Calculated properties

compound & symmetry & case & measured & theory & remark & highest phonon wavenumber at q = 0 (without LO–TO splitting) [cm-1] \\
\hline
intermetallic AuMgCuZn & No. 216 & - & - & PET-OMat-S (machine-learned potential) & without LO-TO splitting & 248 \\
NiCuGe (nickel copper germanide) & No. 38 & - & - & r²SCAN & without LO-TO splitting & 340 \\
BaAlIn$_{2}$Ge (barium aluminum indium germanide) & No. 44 & - & - & HSE & without LO-TO splitting & 212 \\
TiCu2Al & Fm-3m & - & - & vdW-DF3-opt2 & without LO-TO splitting & 289 \\
fluorite-type SrCl$_{2}$ & - & uniaxial [110] strain of -2.4% & - & rVV10 & without LO-TO splitting & 189 \\
c-Zr$_{3}$N$_{4}$ & No. 220 & under biaxial strain of -0.5% in the (110) plane & - & r²SCAN & without LO-TO splitting & 679 \\
intermetallic CuIn$_{2}$ & No. 225 & - & - & HSE & without LO-TO splitting & 149 \\
LiZnAs (lithium zinc arsenide) & No. 129 & - & - & N12 & without LO-TO splitting & 270 \\
Ga$_{4}$NP$_{2}$Sb & No. 156 & uniaxial [1-100] strain of -2% & - & GGA-PBEsol & without LO-TO splitting & 590 \\
SrCa$_{5}$P$_{3}$At$_{3}$ & No. 8 & - & - & GGA-PBEsol & without LO-TO splitting & 265 \\
intermetallic NiBi$_{2}$ & No. 12 & [001] axis strained by +2.4%, remaining dimensions unchanged & - & PET-OMat-S (machine-learned potential) & without LO-TO splitting & 199 \\
LaRhSi (lanthanum rhodium silicide) & No. 129 & - & - & GGA-PBEsol & without LO-TO splitting & 329 \\
K$_{3}$Ga$_{3}$S$_{3}$Te$_{2}$Se & No. 157 & - & - & rVV10 & without LO-TO splitting & 278 \\
SiP & No. 166 & P = 3 GPa & SiP (Cmc21) at ambient pressure: highest zone-centre phonon = 554 cm⁻¹ (polarised Raman) & optPBE-vdW & without LO-TO splitting & 554 \\
Pb$_{3}$MgPtTe$_{5}$ (lead magnesium platinum telluride) & No. 160 & - & - & PET-OMat-S (machine-learned potential) & without LO-TO splitting & 197 \\
Zr$_{2}$SnPtSe$_{8}$ (zirconium tin platinum selenide) & No. 156 & +3% (0001) biaxial strain, out-of-plane dimension fixed & - & r2SCAN+D3(BJ) & without LO-TO splitting & 249 \\